Computed values

r2SCAN+rVV10 run on tungsten molybdenum selenide WMoSe₄ (Cmm2) finished: computed minimum direct band gap = 1.50 eV, computed E_g (with SOC) = 1.04 eV [measured: Mo0.5W0.5Se2 (monolayer, P63/mmc): optical gap = 1.65 eV (monolayer, 12 K, photoluminescence); WMoSe4 (alloy, P63/mmc): smallest direct gap = 1.56 eV (optical absorption at room temperature)]